Li3Y2InF12 (#88) by G0W0 with spin-orbit coupling → calculated band gap 10.40 eV
GeSeS3 (C2221) by r2SCAN+rVV10 → calculated band gap 1.69 eV
KBaHgSb (#129) by hybrid DFT (HSE06) → calculated band gap 1.23 eV
HfO(NO3)2 (#62) by r2SCAN+rVV10 → calculated band gap 4.01 eV
YRuO4(O2)Cl (#2) by r2SCAN+rVV10 → calculated band gap 0.87 eV
CuFeGaRhO5 (#156) by HSE06+D3 → calculated band gap 1.59 eV
Hf2Ga2N (P-1) by DFT (r2SCAN) → calculated band gap 0.00 eV
TaCoSi2 (#62) by DFT (r2SCAN) → calculated band gap 0.00 eV
MnTi3N3 (#129) by DFT (r2SCAN) → calculated band gap 0.00 eV
ice XI (H2O) by HSE06+D3 → calculated band gap 7.41 eV; vs expt.: H2O (ice, P63/mmc): optical gap = 7.4 eV (ultraviolet absorption edge)
α-cristobalite SiO2 (P41212) by an optimally tuned hybrid → calculated band gap 10.12 eV; vs expt.: SiO2 (amorphous, fused silica): band gap = 9.0 eV (298 K)
Hf2SnO6 (P21/c) by r2SCAN+rVV10 → calculated band gap 4.07 eV
ZrTiVO6 (#14) by r2SCAN+U → calculated band gap 1.23 eV
LaYIrO5 (#83) by DFT (r2SCAN) → calculated band gap 0.00 eV
ScZrN (Cm) by DFT (r2SCAN) → calculated band gap 0.00 eV
CsKNaSb (#164) by HSEsol → calculated band gap 1.02 eV
NaV3S6 (#2) by DFT (r2SCAN) → calculated band gap 0.00 eV
AlHf3N5 (Pnma) by DFT (r2SCAN) → calculated band gap 1.41 eV
In2NbO5 (Pbcn) by DFT (r2SCAN) → calculated band gap 2.63 eV
MgTe (#217) by an optimally tuned hybrid with spin-orbit coupling → calculated band gap 4.35 eV; vs expt.: MgTe (F-43m): band gap = 3.67 eV (2 K)
LiReO4 (P63mc) by r2SCANh → calculated band gap 5.83 eV
TlRuO3 (R-3) by hybrid DFT (HSE06) → calculated band gap 1.22 eV
SrTiIrO6 (#149) by hybrid DFT (HSE06) → calculated band gap 2.10 eV
GeTeS4 (P1) by r2SCAN+rVV10 → calculated band gap 0.56 eV